{"compound": "CuAlTeS", "space_group": "P-4", "method": "DFT-PBEsol", "remark": "doubtful", "hole eff. mass (directional harmonic avg.) [m0]": 0.335}
{"compound": "Ge2Si2C", "space_group": "Cm", "system": "(010) surface, 3.6 Å film", "method": "r2SCAN+rVV10", "theoretical energy gap [eV]": 0.82}
{"compound": "La4GeTe3", "space_group": "Cmmm", "system": "Se substituting for Te (site 2 of 2), 1 in 12", "method": "DFT-HSE06", "ΔE_sub [eV]": -0.74}
{"compound": "Hf3RhAu2Al3", "space_group": "P-62m", "system": "(10-10) face, 17.3 Å thick layer", "method": "DFT-r2SCAN", "electron work function [eV]": 3.66}
{"compound": "SrCa3O4", "space_group": "Pm-3m", "system": "scandium-for-strontium substitution, site fraction 1/4", "method": "DFT-r2SCAN", "remark": "doubtful: the moment doesn't fit the electron count, so bands are partly filled on this k-mesh", "M_tot per cell [Bohr magnetons]": 0.778, "largest local spin magnetic moment μ_spin [Bohr magnetons]": 0.093}
{"compound": "HfTiMo2N2", "space_group": "Imma", "method": "AM05", "remark": "doubtful: it includes the strain energy of another functional's geometry", "ΔHf [eV/atom]": -1.29}
{"compound": "AgGa2AsTe2", "space_group": "I-4m2", "method": "vdW-DF2", "average volume per atom [Å^3/atom]": 32.4}
{"compound": "RbPS3", "space_group": "Immm", "system": "(110) face, 21.4 Å thick layer", "method": "DFT-r2SCAN", "EA [eV]": 3.20}
{"compound": "AuCu2In", "space_group": "I-4m2", "system": "neutral indium vacancy, 36-atom simulation cell", "method": "optPBE-vdW", "electronic DOS in a window of about ±0.4 eV centered on the Fermi energy [states/eV per atom]": 0.298}
{"compound": "Ca2NH", "space_group": "R-3m", "system": "(11-20) face, 10.6 Å thick layer", "method": "HISS", "theoretical energy gap [eV]": 2.19}
{"compound": "VPtGa", "space_group": "I4mm", "method": "PET-OMat-S (machine-learned potential)", "arithmetic mean of the Voigt and Reuss shear moduli [GPa]": 63.00, "VRH Young's modulus [GPa]": 168.8, "single-crystal elastic constant C11 [GPa]": 294.4, "single-crystal elastic constant C12 [GPa]": 89.52, "single-crystal elastic constant C13 [GPa]": 151.4, "single-crystal elastic constant C33 [GPa]": 207.9}
{"compound": "K2Li2RhO4", "space_group": "C2/m", "system": "sodium-for-lithium substitution, 12.5% Na substitution", "method": "optB88-vdW", "M_tot per cell [Bohr magnetons]": 4, "largest local spin magnetic moment μ_spin [Bohr magnetons]": 0.654}
{"compound": "triclinic CaGe2O5", "system": "carbon-for-oxygen substitution (site 1 of 5), site fraction 1/20", "method": "DFT-r2SCAN", "M_tot per cell [Bohr magnetons]": 2, "largest local spin magnetic moment μ_spin [Bohr magnetons]": 1.141}
{"compound": "Y2Ni4GeAs3", "space_group": "P-4m2", "system": "neutral antisite nickel on the arsenic sublattice (4-fold site), 30-atom simulation cell", "method": "DFT-HSE06", "electronic DOS in a window of about ±0.4 eV centered on the Fermi energy [states/eV per atom]": 0.353}
{"compound": "CaMg2Hg3O6", "space_group": "C2/m", "method": "DFT-PBEsol", "remark": "doubtful", "electron effective mass [m0]": 0.51}
{"compound": "CsReCl6", "space_group": "R-3", "system": "(11-20) face, 4.7 Å thick layer", "method": "HSE12s", "theoretical energy gap [eV]": 1.48}
{"compound": "CaY2Cu6", "space_group": "P6/mmm", "system": "neutral copper vacancy, vs. pure elements, 27 atoms/cell", "method": "DFT-HSE06", "remark": "doubtful: it includes the strain energy of another functional's geometry", "ΔEf [eV]": 0.61}
{"compound": "VNbO4", "space_group": "Cmm2", "system": "(100) face, 9.9 Å thick layer", "method": "DFT-PBEsol", "magnetic moment per atom [Bohr magnetons per atom]": 0.21}
{"compound": "Ni2Si", "space_group": "Fm-3m", "method": "PBEsol+DMFT", "largest local d moment surviving at long times in the paramagnet [Bohr magnetons]": 0.066, "max. instantaneous d moment [Bohr magnetons]": 0.982, "quasiparticle mass enhancement": 1.248}
{"compound": "CaAgBi", "space_group": "P63mc", "method": "HSEsol", "remark": "doubtful: the gap is so narrow that the bands may be crossed or inverted", "theoretical minimum direct energy gap [eV]": 0.148}
{"compound": "Ga4Al4Se7S", "space_group": "P3m1", "method": "HSE06+D3(BJ)", "theoretical maximum bandgap in the neighbourhood of the Fermi energy [eV]": 1.781, "theoretical gap between the highest occupied and lowest unoccupied levels [eV]": 1.781}
{"compound": "In3AlPAs3", "space_group": "Pm", "method": "DFT-r2SCAN", "theoretical maximum bandgap in the neighbourhood of the Fermi energy [eV]": 0.764, "theoretical gap between the highest occupied and lowest unoccupied levels [eV]": 0.764}
{"compound": "AuInTe2", "space_group": "I-42m", "system": "(001) face, 6.9 Å thick layer", "method": "HSEsol", "remark": "doubtful: it includes the strain energy of another functional's geometry", "surface energy per unit area [J m⁻²]": 0.07}
{"compound": "In3Se2S2", "space_group": "Imma", "method": "DFT-r2SCAN", "mean Se–neighbor distance (4 nearest neighbors) [Å]": 2.762}
{"compound": "YSeF", "space_group": "P-6m2", "system": "arsenic-for-selenium substitution, 5.56% As substitution", "method": "vdW-DF-cx", "M_tot per cell [Bohr magnetons]": 1, "largest local spin magnetic moment μ_spin [Bohr magnetons]": 0.434}
{"compound": "Ba2CuAu4Sb3", "space_group": "P-4m2", "method": "DFT-PBEsol", "average volume per atom [Å^3/atom]": 24.4}
{"compound": "LaGa3Al", "space_group": "I4mm", "system": "(100) face, 11.2 Å thick layer", "method": "DFT-HSE06", "remark": "doubtful: it includes the strain energy of another functional's geometry", "surface energy per unit area [J m⁻²]": 0.64}
{"compound": "Ca4Bi6O13", "space_group": "Pm", "method": "evGW0@r2SCAN", "theoretical maximum bandgap in the neighbourhood of the Fermi energy [eV]": 3.114, "theoretical gap between the highest occupied and lowest unoccupied levels [eV]": 3.114, "measured": "Ca4Bi6O13 (Amm2): band gap 2.82 eV (powder, diffuse reflectance)"}
{"compound": "Ag8Al", "space_group": "I4/mmm", "method": "optB88-vdW", "remark": "doubtful: it includes the strain energy of another functional's geometry", "ΔHf [eV/atom]": -0.03}
{"compound": "Mg2Si", "space_group": "Fm-3m", "system": "zirconium-for-magnesium substitution, 6.25% Zr substitution", "method": "WC", "remark": "doubtful: the moment doesn't fit the electron count, so bands are partly filled on this k-mesh", "M_tot per cell [Bohr magnetons]": 1.482, "largest local spin magnetic moment μ_spin [Bohr magnetons]": 0.366}
{"compound": "Y3ScIn4N8", "space_group": "Cm", "system": "cadmium-for-indium substitution (site 3 of 4), site fraction 1/8", "method": "MACE-MPA-0 (machine-learned potential)", "ΔE_sub [eV]": 0.52}
{"compound": "BaZnIn4", "space_group": "Cmcm", "system": "(110) surface, 9.0 Å film", "method": "DFT-r2SCAN", "mean nearest-neighbour (NN) spacing [Å]": 2.948, "distance between the top and bottom atomic planes of the slab [Å]": 7.985, "minimum nearest-neighbour distance [Å]": 2.704}